First-principles data

| crystal | space group | system | experimental value | method | remark | calculated minimum direct band gap [eV] |
|---|---|---|---|---|---|---|
| orthorhombic BiNbO4 (bismuth niobate) | Cmmm | - | BiNbO4 (P-1): band gap = 3.36 eV (powder, diffuse reflectance) | DFT (PBEsol) | - | 1.345 |
| monoclinic ordered Ga0.5Al0.5P0.25Sb0.75 | Pm | biaxial ε_∥ = +2.25%, (001) plane | - | PBE+D3 | doubtful: the gap is so narrow that the bands may be crossed or inverted | 0.080 |
| HfZrO4 | P21212 | - | - | RPBE | - | 4.248 |
| orthorhombic ordered Sn0.5Si0.5O2 | Cmmm | - | - | WC | - | 2.074 |
| tetragonal CdPbRb2Cl6 | P4/mmm | at a pressure of 3 GPa | - | DFT (PBE) | - | 1.993 |
| SnSSe | P21/m | -0.8% biaxial strain in the (100) plane | - | B3PW91 | - | 1.968 |
| tetragonal TiO2 (titanium dioxide) | P42/nmc | at a pressure of 10 GPa | TiO2 (anatase, I41/amd) at ambient pressure: smallest direct gap = 3.5 eV | DFT (PBE) | - | 2.455 |
| trigonal Al2GaSb3 | P3m1 | - | - | GW (G0W0 from PBE) | - | 0.812 |
| defect chalcopyrite zinc gallium selenide | I-4 | applied [110]–[001] shear of +0.75% | unstrained ZnGa2Se4 (defect chalcopyrite, I-4): band gap = 2.2 eV (298 K, approximate) | HSE06@PBE | - | 2.352 |
| In2Ga3AlN6 | Cm | -1.5% biaxial strain in the (001) plane | - | DFT-LDA | - | 1.079 |
| cubic ordered Al0.25Ga0.75As | P-43m | in the AlIn3As4 lattice | Al0.25Ga0.75As (alloy, F-43m): band gap = 1.81 eV (film, 300 K, direct, reflectivity) | HSE06 hybrid DFT | - | 0.519 |
| ordered Sn0.5Ge0.5S0.5Se0.5 | - | 2D form, uniaxial Δa/a_0 = -1%, with a the shortest lattice vector | - | HSE06@PBE | - | 1.580 |